Simulation summary

r2SCAN meta-GGA gives ZrPdSn (F-43m) a cell volume per atom of 21 Å³/atom. Experimentally, it has a volume of 21.05 Å³/atom (diffraction). r²SCAN+rVV10 gives AuCrTeSe (#160) a cell volume per atom of 25 Å³/atom. r2SCAN meta-GGA predicts that RhOF (#216) has a cell volume per atom of 14 Å³/atom. r2SCAN meta-GGA predicts that ordered In0.5Ga0.5Se (#160) has a cell volume per atom of 28 Å³/atom. rev-vdW-DF2 predicts that CNOF5 (#1) has a cell volume per atom of 15 Å³/atom. r2SCAN meta-GGA predicts that ZrAl2Si (I4/mmm) has a cell volume per atom of 17 Å³/atom. r2SCAN meta-GGA gives GeO2 (#122) a cell volume per atom of 16 Å³/atom. Experimentally, GeO2 (P42/mnm) has a volume of 9.21 Å³/atom (diffraction). r2SCAN meta-GGA gives half-Heusler LiCdAs (#216) a cell volume per atom of 21 Å³/atom. r²SCAN+rVV10 predicts that SiSe2 (#122) has a cell volume per atom of 26 Å³/atom. As measured, SiSe2 (Ibam) has a volume of 28.25 Å³/atom (diffraction). r²SCAN+rVV10 gives orthorhombic KBF4 a cell volume per atom of 13 Å³/atom. As measured, it has a volume of 13.97 Å³/atom (diffraction). vdW-DF3-opt2 predicts that Cd2PtTe2Br4 (#166) has a cell volume per atom of 28 Å³/atom. r²SCAN+rVV10 predicts that LaAgCdP2 (#156) has a cell volume per atom of 22 Å³/atom.